[MACE-MPA-0 (machine-learned potential)] YbCu2Si2 (space group I4/mmm) (remark: without LO-TO splitting): maximum zone-center phonon frequency (no LO-TO splitting) = 418 cm⁻¹
[mTASK] ordered Zn0.5Hg0.5GeO3 (space group R3): conduction-band effective mass = 0.20 m_e
[LDA] Sr2AsCl (space group R-3m), ε_biax = +3% in the (0001) plane: strain energy per atom = 10.10 meV/atom, avg. in-plane stress (+ = tension) = 1.846 GPa
[rVV10] vanadium ditelluride (VTe2) (space group P-3m1), +1.2% [1-100]/[0001] shear strain: net spin moment = 0.39 μB/atom
[PBEsol] MnFePt (space group Imm2) (remark: not the ground state): νH = 0.268, longitudinal wave velocity of the polycrystalline aggregate = 4.004 km s⁻¹, polycrystalline transverse sound velocity = 2.253 km s⁻¹, Debye temperature from elastic constants = 317.2 K
[HSE06+D3(BJ)] AgCdI3 (space group C2/m): calculated direct band gap = 2.813 eV
[PBEsol] TaNbV3 (space group Cm), at 3 GPa: average DOS within approximately ±0.2 eV of the Fermi level = 1.507 states/eV per atom
[PBEsol] Rb2In2PbSn (space group P4mm), +1.8% [001]/[110] shear strain: min. optical phonon freq. at Γ (imag. as negative) = 31.41 cm⁻¹
[PBEsol] dizirconium silicide (Zr2Si) (space group I4/mcm): cell volume per atom = 18.9 Å³ per atom; vs measured: volume = 19.29 Å³/atom (diffraction)
[PBEsol+SOC] Mn2Fe (space group C2/c): calculated energy band gap = 0.00 eV
[PBEsol+SOC] Gd4P3Sb (space group Cmmm): calculated energy band gap = 0.00 eV
[HSE06] Ta2NbWRu2 (space group Cmmm): cell volume per atom = 15.9 Å³ per atom
[HSE06] ZrWCoSi2 (space group I-4m2), ε_biax = +1.5% in the (110) plane (remark: doubtful; without LO-TO splitting): maximum zone-center phonon frequency (no LO-TO splitting) = 486 cm⁻¹
[HSE03] MgCu4P2 (space group P4_2/mnm), ε_biax = -1.6% in the (001) plane: calculated energy band gap = 0.00 eV
[PBEsol] Mg4RhAg (space group P4/mmm), at 1.5 GPa: min. optical phonon freq. at Γ (imag. as negative) = 68.45 cm⁻¹
[PET-OMat-S (machine-learned potential)] lithium azide (LiN3) (space group R-3m) (remark: without LO-TO splitting): maximum zone-center phonon frequency (no LO-TO splitting) = 2266 cm⁻¹; vs measured: LiN3 (C2/m): highest zone-centre phonon = 2092 cm⁻¹ (infrared-active asymmetric azide stretch)
[EAM (force field)] Ta3W5 (space group Cmmm): cell volume per atom = 16.5 Å³ per atom
[r2SCAN] Ba3Zn2Sb4 (space group C2/m): min. optical phonon freq. at Γ (imag. as negative) = 49.32 cm⁻¹
[PET-MAD-S 1.6 (machine-learned potential)] NaLiSnF6 (space group P312): cell volume per atom = 12.0 Å³ per atom
[rVV10] ordered InSe0.75S0.25 (space group R3m), ε_biax = +2% in the (0001) plane: strain energy per atom = 5.065 meV/atom, avg. in-plane stress (+ = tension) = 1.327 GPa
[HSE06] In3AlSbAs3 (space group R3m): calculated energy band gap = 0.53 eV
[HSE06] ThSi2-type yttrium disilicide, ε_biax = +1% in the (001) plane: average DOS within approximately ±0.2 eV of the Fermi level = 0.323 states/eV per atom, strain energy per atom = 1.388 meV/atom, avg. in-plane stress (+ = tension) = 0.448 GPa
[PBEsol] nickel stannate (NiSnO3) (space group R-3): ΔEf = -1.23 eV/atom
[r2SCAN] ZnSi (space group R-3m), using the ZnAl cell parameters: mean NN distance = 2.754 Å, mean Si-site bond distance (CN = 12) = 2.785 Å
[r2SCAN] hexagonal gadolinium oxysulfide: largest single-site spin moment (m_max) = 6.861 μB; vs measured: ordered moment = 6.78 μB (powder, for Gd, 1.8 K, magnetisation plateau above 12 T)
[TM] Y2Si (space group I4/mcm): average DOS within approximately ±0.2 eV of the Fermi level = 1.522 states/eV per atom
[PET-MAD-S 1.6+D3(BJ) (machine-learned potential)] zinc-blende GaSb (space group F-43m), +2.4% biaxial strain in the (111) plane: strain energy per atom = 11.22 meV/atom, avg. in-plane stress (+ = tension) = 2.545 GPa
[r²SCAN+D4] In3GaAs3Sb (space group Pmm2) (remark: doubtful: it includes the strain energy of another functional's geometry): ΔEf = -0.31 eV/atom
[PBEsol] zinc selenide (ZnSe) (space group P4_2/mnm): cell volume per atom = 23.5 Å³ per atom; vs measured: ZnSe (F-43m): volume = 22.55 Å³/atom (diffraction)
[r2SCAN] SrPdAg4 (space group P-6m2) (remark: without LO-TO splitting): maximum zone-center phonon frequency (no LO-TO splitting) = 203 cm⁻¹
[SevenNet-l3i5+D3(BJ) (machine-learned potential)] Ge4SF6 (space group R3): VRH shear modulus G = 4.25 GPa, polycrystalline Young's modulus (Hill) = 11.62 GPa, elastic stiffness c11 = 21.34 GPa, elastic stiffness c12 = 13.01 GPa, elastic stiffness c13 = 11.90 GPa, elastic stiffness c33 = 17.32 GPa
[r2SCAN] Ga2AlInN2As2 (space group Pm): crystal density = 5.555 g cm⁻³, mean NN distance = 2.081 Å, a-axis lattice constant = 5.113 Å, b-axis length = 3.641 Å, cell parameter along the c axis = 7.373 Å, angle β between the conventional lattice vectors a and c = 91.28 degrees